Calculated properties

triclinic CeSe4Br6 in P-1 / r2SCAN+rVV10 / volume: 32.1 A^3/atom
monoclinic In$_3$AgLa$_6$ in P2$_1$/m / r²SCAN / volume: 31.2 A^3/atom
orthorhombic RuFeMg$_2$Ge$_2$ in Ibam / r²SCAN / volume: 16.7 A^3/atom
monoclinic MgSc$_5$As$_6$ in C2/m / r²SCAN / volume: 20.6 A^3/atom
triclinic C$_{18}$H$_{17}$FO$_4$ in P$\bar{1}$ / r2SCAN+rVV10 / volume: 8.7 A^3/atom
monoclinic KBrF$_5$ in C2/c / r²SCAN / volume: 15.8 A^3/atom
trigonal AlNaCs$_2$Br$_6$ in P$\bar{3}$m1 / r2SCAN+rVV10 / volume: 32.6 A^3/atom
tetragonal BiAlLa$_6$ in P4/mmm / r²SCAN / volume: 31.9 A^3/atom
orthorhombic CuSc$_2$Se in Cmcm / r²SCAN / volume: 19.1 A^3/atom
orthorhombic LiSc(BH4)4 in Ccc2 / r²SCAN / volume: 9.4 A^3/atom
tetragonal AlRh$_{12}$Fe$_3$ in P4/mmm / r²SCAN / volume: 13.5 A^3/atom
monoclinic FeCoP$_4$O$_{12}$ in C2/c / r2SCAN+U / volume: 12.1 A^3/atom
orthorhombic SnNaRbF$_6$ in Pbcn / r²SCAN / volume: 16.1 A^3/atom; vs measured: volume = 16.30 Å³/atom (diffraction)
PbZnSiO4 in Pna21 / r²SCAN / volume: 14.1 A^3/atom; vs measured: volume = 14.13 Å³/atom (diffraction)
monoclinic Mg$_2$AsH in P2$_1$/m / r²SCAN / volume: 21.1 A^3/atom
orthorhombic C$_7$H$_7$IO in Pca2$_1$ / r2SCAN+rVV10 / volume: 11.3 A^3/atom
Sr3Cu4Sb4 in Immm / r²SCAN / volume: 23.3 A^3/atom
triclinic BiAg$_5$Cl$_{12}$ in P$\bar{1}$ / r2SCAN+rVV10 / volume: 24.8 A^3/atom
hexagonal Zn$_4$PtRhSi$_2$ in P$\bar{6}$m2 / r²SCAN / volume: 14.7 A^3/atom
monoclinic Sc$_2$HI$_3$ in C2/m / r2SCAN+rVV10 / volume: 28.6 A^3/atom
La2ZrPd9 in P4/mmm / r²SCAN / volume: 17.6 A^3/atom
Ba2Pt4InSn3 in P-4m2 / r²SCAN / volume: 24.3 A^3/atom
monoclinic Ba$_2$HOI in C2/m / r2SCAN+rVV10 / volume: 28.1 A^3/atom
double perovskite IrMgEu$_2$O$_6$ / r²SCAN / volume: 11.9 A^3/atom
tetragonal GaRuCr in I4mm / r²SCAN / volume: 13.6 A^3/atom
Ac3SnN in Pm-3m / r2SCAN+rVV10 / volume: 29.8 A^3/atom
tetragonal Ir$_4$MgB$_4$ in P4$_2$/n / r²SCAN / volume: 12.6 A^3/atom
Na2Al2Te3S in C2 / r2SCAN+rVV10 / volume: 29.8 A^3/atom
monoclinic LaPb$_2$RbBr$_8$ in P2/m / r2SCAN+rVV10 / volume: 38.1 A^3/atom
Mo2CuGa5 in Cmmm / r²SCAN / volume: 14.5 A^3/atom
Sr2AuGa5 in Cmcm / r²SCAN / volume: 22.2 A^3/atom
Mg2In2S5 in P-3m1 / r2SCAN+rVV10 / volume: 22.2 A^3/atom